Calculated properties

formula	symmetry	system	theory	remark	average volume per atom [Å3/atom]	experiment
TiPt₅P	#123	+3% (001) biaxial strain	PET-OMat-S (machine-learned potential)	-	15.9	-
SnNBr	#166	-	DFT (LDA)	-	18.5	-
NbPtS₂Se₂	#6	under 2 GPa pressure	GFN1-xTB (tight binding)	doubtful: it relaxed to a cell whose proportions differ from the given one's by over 8%	16.4	-
MoAgCl₆	#148	-	DFT-PBEsol	-	22.6	-
TaCoNiAl5	Pmm2	-	optPBE-vdW	-	14.3	-
Ca3TaO6	C2/m	-	MACE-MPA-0 (machine-learned potential)	-	14.1	-
Ag₂CuIn	#156	under 8 GPa pressure	DFT-r2SCAN	-	16.2	-
C₄H₆N₄O₃S₂	#2	under 2 GPa pressure	PET-MAD-S 1.6+D3(BJ) (machine-learned potential)	-	9.5	C4H6N4O3S2 (P-1) at ambient pressure: volume 10.81 Å³/atom (100 K, diffraction)
ordered InP₀.₅As₀.₅	#6	+1.5% (100) biaxial strain	DFT-r2SCAN	-	27.6	-
Zr₈W	#139	-	MACE-MPA-0 (machine-learned potential)	-	22.6	-
Ba2UZnO6	Fm-3m	-	PBEsol+SOC	-	14.5	-
ordered PbS₀.₂Te₀.₈	#44	-	DFT-r2SCAN	-	33.7	-
GaBiSe₂Te	#156	+0.8% (0001) biaxial strain	DFT (LDA)	-	25.5	-
Ag₁₂Al₅Sn	#189	-	GAM	-	17.8	-
SrTiH₄	#166	under 6 GPa pressure	vdW-DF3-opt2	-	9.8	-
ZrRuCoGa	F-43m	-	PET-OMat-S (machine-learned potential)	-	14.8	-
SrWF₆	#225	initially in the Fm-3m phase	DFT-PBEsol	-	20.7	-
Hf2Ti4PtSb	Pm	-	PET-OMat-S (machine-learned potential)	-	18.2	-
Cd5Hg3Se6Te2	R3m	+0.75% uniaxial strain along [1-100]	HISS	-	30.1	-
TiWN₂	#156	+0.8% uniaxial deformation along [1-100]	MACE-MPA-0 (machine-learned potential)	doubtful: it relaxed to a cell whose proportions differ from the given one's by over 8%	11.7	-
Ge₂Si₂C	#44	-	PET-OMat-S (machine-learned potential)	-	17.3	-
Co₃Si	#194	+3% uniaxial deformation along [1-100]	DFT-HSE06	-	10.1	-
Y₂FePt₃Si₄	#115	-	DFT-r2SCAN	-	16.5	-
Ba₂AlAgO₄	#123	-	DFT-HSE06	-	15.7	-
Hf₂CTe	#194	-	PET-MAD-S 1.6 (machine-learned potential)	-	17.4	-
CsCl-type lead(II) sulfide	-	-	DFT-PBEsol	-	22.9	PbS (Fm-3m): volume 26.15 Å³/atom (diffraction)
Nb₃CoBi	#11	-	DFT-r2SCAN	-	18.6	-
CdMg4SeTe4	Imm2	-	r²SCAN+rVV10	-	32.1	-
Cu2CdGeTe4	I-42m	+1.2% biaxial strain in the (001) plane	DFT (LDA)	-	27.5	-
C₂INO	#2	-	rev-vdW-DF2	-	20.6	-
Au₂TlInS₄	#17	-	DFT-PBEsol	-	24.1	-
Y₂Si₂S₇	#12	-	DFT-PBEsol	-	23.7	-